| Compound | Symmetry | System | Theory | Remark | Result | expt. |
|---|---|---|---|---|---|---|
| vacancy-ordered double perovskite caesium zirconium chloride | - | neutral Zr vacancy (VZr), periodic cell with 36 atoms | DD-PBE0 | - | calculated maximum bandgap in the neighbourhood of the Fermi energy 4.141 eV; calculated occupied-unoccupied gap 4.141 eV; net spin magnetic moment per cell 2 μ_B; max. atomic spin moment ms 0.396 μ_B | Cs2ZrCl6 (Fm-3m): optical gap = 4.77 eV (nanostructure, UV-visible absorption onset) |
| Pt2Co3Cu3 | C222 | - | r2SCAN meta-GGA | - | polycrystalline Poisson's ratio ν (Hill average) 0.370; isotropic aggregate VP 4.552 km s⁻¹; transverse sound velocity vt of the polycrystalline aggregate 2.068 km s⁻¹; Debye characteristic temperature from elastic data 299.1 K | - |
| ordered In0.25Ga0.75Se | - | atomically thin sheet | r2SCAN meta-GGA | doubtful | ionisation energy 6.1 eV | - |
| Ba2Au | I4/mcm | (100) surface, 7.8 Å film | HSE06 hybrid DFT | doubtful: it includes the strain energy of another functional's geometry | γ_surf 0.2 J/m^2 | - |
| cadmium diarsenide (CdAs2) | I4122, tetragonal | Ni incorporated on the Cd sublattice (NiCd), site fraction 1/8 | DFT (PBEsol) | - | ΔE_sub 1.2 eV | - |
| ZrZn3(0001) surface | P63/mmc, hexagonal | thickness t = 4.3 Å | DFT-LDA | - | WF 4.6 eV | - |
| TaW2Mo(110) surface | Fm-3m, cubic | thickness t = 4.5 Å | HSE06 hybrid DFT | - | density of states within about 0.2 eV of the Fermi energy 0.608 states/eV per atom | - |
| SrAl2S4 | I422 | - | HSE06 hybrid DFT | - | ΔEf -1.6 eV per atom | - |
| Ni8Sb | I4/mmm, tetragonal | - | PET-OMat-S (machine-learned potential) | - | lowest ω_opt(Γ) (< 0 if imaginary) 130.1 cm-1 | - |
| Nb4Sn3 | I4/mmm, tetragonal | Al incorporated on the Sn sublattice (AlSn) (14-fold site), site fraction 1/15 | rev-vdW-DF2 | - | density of states within about 0.4 eV of the Fermi energy 0.582 states/eV per atom | - |
| Ir4RhCu2 | Immm, orthorhombic | - | PET-OMAD-S (machine-learned potential) | - | G_Hill 136.6 GPa; Hill-averaged Young's modulus 353.9 GPa; frequency of the highest optical mode at Γ in the computed cell 232.5 cm-1; polycrystalline Poisson's ratio ν (Hill average) 0.295; isotropic aggregate VP 5.132 km s⁻¹; transverse sound velocity vt of the polycrystalline aggregate 2.768 km s⁻¹ | - |
| CaAu | Cmcm | - | OFR2 | - | density of states within about 0.4 eV of the Fermi energy 0.510 states/eV per atom | - |
| ordered Cd0.125Hg0.5Zn0.375S | P3m1, trigonal | - | HSE06 hybrid DFT | - | calculated maximum bandgap in the neighbourhood of the Fermi energy 1.066 eV; calculated occupied-unoccupied gap 1.066 eV | - |
| Cd4Hg2Se3Te3 | P3m1, trigonal | Au incorporated on the Hg sublattice (AuHg) (next to 1 Se and 3 Te), site fraction 1/6 | r2SCAN meta-GGA | - | ΔE_sub 0.7 eV | - |
| Ti3ZnN | P63/mmc | - | DFT (PBEsol) | - | elastic modulus C33 316.7 GPa; elastic modulus C44 63.94 GPa; polycrystalline Poisson's ratio ν (Hill average) 0.243; isotropic aggregate VP 6.963 km s⁻¹; transverse sound velocity vt of the polycrystalline aggregate 4.054 km s⁻¹; Debye characteristic temperature from elastic data 564.6 K | - |
| IrSbTe | P213, cubic | Si incorporated on the Sb sublattice (SiSb), site fraction 1/8 | r2SCAN meta-GGA | doubtful | ΔE_sub 0.9 eV | - |